## chalcopyrite copper aluminum disulfide (I-42d, No. 122)
PBE results
me*: 0.21 m_e
measured: electron mass = 0.12 m_e (single crystal, exciton reflectivity analysis)

## In6PAs3Sb2 (P3m1, No. 156)
MACE-MPA-0 (machine-learned potential) results
enthalpy of formation: 0.0 eV per atom

## Sn3Ge3N8 (R3)
PBE+D3 results
me*: 0.14 m_e

## ordered In0.25Ga0.25Al0.5Sb (P1, No. 1), P1-type order, 58% pairs of dissimilar atoms
PBE results
volume: 32 A^3/atom

## Pb3ZrTi2O9 (P4/mmm)
SevenNet-l3i5 (machine-learned potential) results
remark: without LO-TO splitting
highest phonon wavenumber at q = 0 (without LO–TO splitting): 709 1/cm

## LaScAl2O6 (P4/mmm, No. 123)
MACE-MPA-0 (machine-learned potential) results
volume: 10 A^3/atom

## Ta2NbWCo12 (I4/mmm, No. 139), -0.8% equibiaxial strain in (001)
PBEsol results
electronic DOS in a window of about ±0.4 eV centered on the Fermi energy: 0.965 states/eV per atom
energy relative to the unstrained structure: 2.235 meV per atom
mean in-plane normal stress in the tension-positive convention: -3.704 GPa

## HCdOCl (P6_3mc, No. 186)
PBE results
remark: without LO-TO splitting
highest phonon wavenumber at q = 0 (without LO–TO splitting): 3646 1/cm

## Cu2PbGeS4 (I-4, No. 82)
r2SCAN results
remark: without LO-TO splitting
highest phonon wavenumber at q = 0 (without LO–TO splitting): 343 1/cm

## WReO6 (Cmmm, No. 65)
PBEsol results
electronic DOS in a window of about ±0.4 eV centered on the Fermi energy: 0.215 states/eV per atom

## Ge3SeTe2 (C2/m, No. 12), P = 1 GPa
PET-OMat-S (machine-learned potential) results
volume: 25 A^3/atom

## aluminum tantalate (C2/c, No. 15), P = 3 GPa
HSE06@PBE results
calculated band gap: 5.3 eV

## Ga3P2Sb (P3m1, No. 156), lattice parameters set to Ga3As2Sb values
PBEsol results
elastic tensor component C44: 34.39 GPa
Poisson's ratio (Voigt–Reuss–Hill average): 0.195
aggregate compressional wave velocity VP: 4.630 km s⁻¹
polycrystalline shear wave velocity: 2.850 km s⁻¹
Debye temperature ΘD from the average sound velocity: 321.6 K

## SrPbCuO3 (Imm2, No. 44), P = 5 GPa
PBEsol results
d_max from Sr to its first coordination shell: 2.595 Å
(V − V0)/V0: -4.195 %

## WHfTe4, sheet
LDA results
electronic DOS in a window of about ±0.2 eV centered on the Fermi energy: 0.666 states/eV per atom

## Mg2TiSnO6 (R3)
rigid-ion Morse (force field) results
remark: without LO-TO splitting
highest phonon wavenumber at q = 0 (without LO–TO splitting): 772 1/cm

## B2 IrAl, P = 5 GPa
r2SCAN results
electronic DOS in a window of about ±0.2 eV centered on the Fermi energy: 0.219 states/eV per atom
average Fermi velocity: 5.213 10⁵ m/s
melting temperature Tm: 2876 K
measured: IrAl (Pm-3m) at ambient pressure: melting point = 2393 K (phase-diagram study by thermal analysis)

## ordered PbZr0.5Ti0.5O3 (Amm2, No. 38), under uniaxial strain of -1% in the [100] direction
PBEsol results
energy relative to the unstrained structure: 0.660 meV per atom
uniaxial stress (tension positive): -1.537 GPa

## tetragonal lead titanate (P4mm, No. 99)
rev-vdW-DF2 results
remark: doubtful
lattice parameter c: 4.206 Å
measured: a = 3.904, c = 4.15 Å (tetragonal perovskite, 298 K)

## kesterite-type CZTS
rSCAN results
remark: doubtful: it includes the strain energy of another functional's geometry
total energy with respect to the Pmn21 structure: -8.68 meV per atom

## VSn2 (Fddd, No. 70)
PBEsol results
electronic DOS in a window of about ±0.4 eV centered on the Fermi energy: 0.692 states/eV per atom

## Bi2OSI2 (P-4m2, No. 115)
MACE-MPA-0+D3(BJ) (machine-learned potential) results
lowest zone-center optical phonon frequency (negative if imaginary): -96.00 1/cm

## perovskite Ti3AlN, +0.75% equibiaxial strain in (001)
WC results
calculated band gap: 0.0 eV

## La2AgPb (P4/mmm), at 6 GPa
PBEsol results
a-axis lattice constant: 3.483 Å
lattice parameter c: 8.464 Å
theoretical density: 9.589 g/cm^3
nearest-neighbor distance averaged over all atoms: 3.204 Å
Pb-site bond length averaged over the 8 nearest neighbours: 3.337 Å